Simulation summary

Formula & Space group & System & Functional & Remark & E$_{form}$ [eV atom⁻¹] & lab value \\
\hline
La$_{3}$Ag$_{4}$Sn$_{4}$ & Immm & - & PBEsol & - & -0.6 & - \\
InCu$_{3}$O$_{2}$ & R$\bar{3}$m & - & PBEsol & - & -0.4 & - \\
TiAl & Pmmm & - & PBE & doubtful: it includes the strain energy of another functional's geometry & -0.2 & TiAl (P4/mmm): formation enthalpy = -75 kJ/mol, or -0.389 eV/atom (298 K) \\
Zn$_{2}$PBr & P3m1 & two-dimensional crystal, 1-layer & PBE+D3(BJ) & - & -0.3 & - \\
Al$_{2}$InGa$_{3}$Sb$_{6}$ & Cm & - & r2SCAN & - & -0.2 & - \\
Sb$_{4}$Se$_{3}$Te$_{3}$ & Pm & - & SevenNet-0+D3(BJ) (machine-learned potential) & - & -0.2 & - \\
InSe & Pnnm & - & PW91 & doubtful: it includes the strain energy of another functional's geometry & -0.5 & InSe (R3m): formation enthalpy = -118 kJ/mol (at 298 K) \\
W2SeTe3 & Pmm2 & - & PBE & doubtful: it includes the strain energy of another functional's geometry & -0.1 & - \\
NiPt & R-3m & - & PBEsol & - & 0.0 & NiPt (P4/mmm): formation enthalpy = -19 kJ/mol (298 K, calorimetry) \\
Cd$_{5}$HgS$_{3}$Te$_{3}$ & Pm & - & PET-OMAD-S+D3(BJ) (machine-learned potential) & - & -0.4 & - \\
α-SnO & P4/nmm & sheet, 1 layer & r²SCAN+D3(BJ) & - & -1.3 & - \\
tetragonal LaC2 & I4/mmm & - & WC & doubtful: it includes the strain energy of another functional's geometry & -0.2 & formation enthalpy = -17 kcal/mol (298 K) \\
ZrV$_{2}$N$_{3}$ & P$\bar{3}$m1 & - & PBE & doubtful: it includes the strain energy of another functional's geometry & -1.2 & - \\
Hf$_{3}$NbN$_{4}$ & C2/m & - & PBEsol & - & -1.8 & - \\
Ge$_{2}$WCrTe$_{6}$ & R3 & - & PBE+D3(BJ) & - & 0.0 & - \\
W$_{2}$MoSi$_{6}$ & C222 & - & r2SCAN & - & -0.3 & - \\